We ran r2SCAN+rVV10 on monoclinic KOH·H$_2$O [#8] and found that its V/N is 10.2 Å^3/atom. When monoclinic Al$_3$NiPt [#11] is calculated with r²SCAN, the enthalpy of formation is -0.84 eV per atom. When hexagonal As$_4$K$_4$Ra$_2$Sn [#185] is calculated with r2SCAN+rVV10, the exothermicity of the O$_2$ uptake reaction is 6.93 eV per molecule and the O$_2$ mass uptake (step 1) is 6.2 %. When δ-Ni$_3$Sb is calculated with GGA-PBE, the ρ$_{calc}$ is 9.52 g/cc, the decomposition energy (negative if stable) is 7 meV/atom, the cohesive energy is 4.37 eV per atom and the DOS(E$_F$) is 0.78 per eV per atom. When LiBeAl2 [Cmcm] is calculated with r²SCAN, the incompressibility is 65 GPa. When tetragonal LiMnP [#131] is calculated with HSE06+D3, the largest site-resolved magnetic moment is 4.14 Bohr magnetons and the μ_0M_s is 0.00 T. When LiNiO2 [C2] is calculated with r2SCAN+U+rVV10, the magnetization M is 0.00 μB/atom. We ran r2SCAN+rVV10 on tetragonal Be$_3$N$_2$ [#115] and found that its ρ$_{calc}$ is 2.68 g/cc and its cohesive energy is 5.35 eV per atom. Measurements on Be3N2 (cubic, Ia-3) find a density of 2.71 g/cm³. When cubic RaPbSe₂ [No. 225] is calculated with optB86b-vdW, the enthalpy of formation is -1.15 eV per atom. When rhombohedral F$_3$GaV [#160] is calculated with r2SCAN+U, the V/N is 14.4 Å^3/atom. We ran r²SCAN on tetragonal IrZr$_3$ [#121] and found that its incompressibility is 126 GPa. When orthorhombic Br$_3$CrTeV [#25] is calculated with r2SCAN+U+rVV10 (remark: the magnetic order is undecided), the magnetization M is 1.00 μB/atom. We ran r²SCAN on triclinic NbO$_6$Rb$_3$ [#1] and found that its V/N is 19.4 Å^3/atom. We ran HSE06 on Cs2KTiF6 [I4/mmm] and found that its V/N is 19.4 Å^3/atom. In the lab, Cs2KTiF6 (Fm-3m) shows a volume of 18.93 Å³/atom (diffraction). We ran r2SCAN+rVV10 on NaMn2AgBi2 [P4mm] and found that its V/N is 23.5 Å^3/atom. We ran GGA-PBE on triclinic Cs$_6$PdRbTe$_2$ [#1] and found that its ρ$_{calc}$ is 3.37 g/cc and its cohesive energy is 1.94 eV per atom.